{"formula": "Ca6CoNiTi2O12", "sg": "R32", "xc": "rigid-ion Morse (force field)", "atomic volume [Å³/atom]": 12.2}
{"formula": "In5PAs4", "sg": "R3m", "xc": "SevenNet-l3i5 (machine-learned potential)", "atomic volume [Å³/atom]": 29.0}
{"formula": "Ti2HgSn", "sg": "Pmmm", "xc": "PET-OMat-S (machine-learned potential)", "atomic volume [Å³/atom]": 19.1}
{"formula": "NbVO5", "sg": "P2/m", "xc": "PBE", "atomic volume [Å³/atom]": 16.0}
{"formula": "rock-salt AgCl", "xc": "GFN1-xTB (tight binding)", "atomic volume [Å³/atom]": 21.7, "observed": "volume 21.33 Å³/atom (diffraction)"}
{"formula": "AlIn2GaN4", "sg": "P-42m", "xc": "PBEsol", "atomic volume [Å³/atom]": 13.0}
{"formula": "PtSe2", "sg": "C2/m", "xc": "PBE+D3(BJ)", "atomic volume [Å³/atom]": 19.8, "observed": "PtSe2 (P-3m1): volume 20.18 Å³/atom (diffraction)"}
{"formula": "PtSi4", "sg": "P4/nbm", "xc": "PBE", "atomic volume [Å³/atom]": 15.3}